LiSrBO3 (P21/c): calculated and measured properties

### Volume
| source | value | notes |
|---|---|---|
| r2SCAN+D4 | 11.53 Å³/atom | calculated |
| RPBE | 12.68 Å³/atom | calculated |
| PBEsol | 11.62 Å³/atom | calculated |
| LDA | 11.03 Å³/atom | calculated |
| PBE0 | 11.81 Å³/atom | calculated |
| PBE+D3 | 11.7 Å³/atom | calculated |
| rev-vdW-DF2 | 11.75 Å³/atom | calculated |
| PBE | 12.14 Å³/atom | calculated |
| optB86b-vdW | 11.69 Å³/atom | calculated |
| AM05 | 11.83 Å³/atom | calculated |
| MS2 | 11.69 Å³/atom | calculated |
| r2SCAN | 11.7 Å³/atom | calculated |
| revPBE+D3 | 11.67 Å³/atom | calculated |
| HSE06 | 11.82 Å³/atom | calculated |
| measured | 11.64 Å³/atom | diffraction |